{"compound": "inverse Heusler Fe2CoSi", "space_group": "F-43m", "method": "DFT-PBE", "lattice constant a [Å]": 5.603, "observed": "a = 5.64 Å (polycrystal, 295 K, powder X-ray diffraction)"}
{"compound": "GaSm4SbS9", "space_group": "Aea2, #41", "system": "on the r2SCAN structure", "method": "CAM-B3LYP", "remark": "4f levels left out", "calculated band gap [eV]": 5.89, "observed": "optical gap = 2.23 eV (orthorhombic)"}
{"compound": "rhombohedral cesium germanium chloride", "space_group": "R3m, #160", "system": "on the r2SCAN+rVV10 structure", "method": "B3LYP", "remark": "it relaxed far from the starting structure", "calculated least direct gap [eV]": 2.96}
{"compound": "potassium trihydrogen selenite (KH3Se2O6)", "space_group": "Pbcn, #60", "method": "r²SCANh", "energy of formation [eV/atom]": -1.09, "observed": "formation enthalpy = -1329.1 kJ/mol (polycrystal, 298.15 K, solution calorimetry)"}